First-principles data

According to SevenNet-l3i5 (machine-learned potential), monoclinic O3 Si1 Zn1 (C2/m) has an elastic Debye temperature of 556.0 K.
According to GGA-PBEsol, orthorhombic Nb1 Ta1 W4 (Cmme) (2 + 2 superlattice) has a formation energy of -0.06 eV/atom.
According to LDA, Mo2Ni2Cu2AlIr (Pmmm) (1 + 1 superlattice) has a density of states within about 0.4 eV of the Fermi level of 1.007 states/eV per atom.
At the EAM (force field) level, Co2PdPtNi2 (P3m1) (2 + 2 superlattice) shows a volume of 12.4 Å³/atom.
At the LDA level, monoclinic Ge1 Se1 Sn1 Te1 (Pm) (remark: doubtful: the gap is so narrow that the bands may be inverted) shows a hole mass (harmonic mean over directions) of 0.234 m_e.
At the GFN1-xTB (tight binding) level, orthorhombic Nb1 S1 Se3 W1 (Pmm2) shows a density of states within about 0.4 eV of the Fermi level of 0.556 states/eV per atom.
According to PET-OMAD-S (machine-learned potential), InAlN2 (P3m1) has a volume of 12.9 Å³/atom.
At the LDA level, monoclinic Hf1 S2 Se1 Te1 Zr1 (Pm) (1 + 1 superlattice) shows a density of states within about 0.4 eV of the Fermi level of 0.174 states/eV per atom.
According to LDA, a sheet of SnS2 (two layers, parallel, S over a deeper S) has an ionization potential of 6.77 eV.
At the GGA-PBEsol level, monoclinic Ni2 Pt1 Ru1 Si4 (Pm) shows a density of 8.375 g/cm³, a mean distance to the nearest neighbour of 2.332 Å, a lattice constant a of 5.467 Å, a lattice constant b of 3.167 Å, a lattice constant c of 6.021 Å and a β of the conventional cell of 90.10 °.
According to GGA-PBE, hexagonal Nb1 S2 Se2 W1 (P-6m2) (2 + 2 superlattice) (remark: doubtful: it includes the strain energy of another functional's geometry) has a formation energy of -0.80 eV/atom.
According to MACE-MPA-0 (machine-learned potential), tetragonal Co2 Mo1 Ta4 W1 (P4/nmm) (2 + 2 superlattice) has a bulk modulus of 246 GPa.
According to rev-vdW-DF2, a 2D form of Ge1 Sb2 Se4 (two layers, turned 180°, Se over a deeper Se) (remark: doubtful) has a work function of 5.79 eV.
According to rev-vdW-DF2, trigonal Hf1 S4 Se4 Sn2 Zr1 (P3m1) (1 + 1 superlattice) has a hole mass (harmonic mean over directions) of 0.607 m_e.
According to EAM (force field), AgAu (P4/mmm) (3 + 3 superlattice) has a volume of 17.0 Å³/atom.
At the MACE-MPA-0 (machine-learned potential) level, NiPd (P4/mmm) (3 + 3 superlattice) shows a formation energy of 0.02 eV/atom.
According to GGA-PBE, NbW2CrAsP (Pm) (2 + 2 superlattice) has a density of states within about 0.4 eV of the Fermi level of 0.565 states/eV per atom.
According to LDA, a 2D form of Se1 Te1 Ti1 (two layers, turned 180°, Se over Te) has a density of states within about 0.2 eV of the Fermi level of 0.434 states/eV per atom and a binding energy of the two layers of 0.139 J/m².
At the MACE-MPA-0+D3(BJ) (machine-learned potential) level, triclinic Cl8 Ti1 Zr1 (P-1) (2 + 2 superlattice) shows a formation energy of -1.88 eV/atom.
According to GGA-PBE, MgZnCd2O4 (P-4m2) (2 + 2 superlattice) (remark: doubtful: it includes the strain energy of another functional's geometry) has a formation energy of -1.48 eV/atom.
At the PET-OMat-S (machine-learned potential) level, MoWSi2C4 (P3m1) (2 + 2 superlattice) shows a volume of 11.7 Å³/atom.
At the WC level, orthorhombic Ge1 Hf1 Si1 V1 (Pmm2) shows a calculated band gap of 0.00 eV.
At the GGA-PBEsol level, HfZrN (Cmmm) (1 + 1 superlattice) shows a density of states within about 0.4 eV of the Fermi level of 0.462 states/eV per atom.
According to r²SCAN, TlPbI3 (Cmcm) has a volume of 42.3 Å³/atom. Experimentally, TlPbI3 (Cmcm) has a volume of 40.81 Å³/atom (diffraction).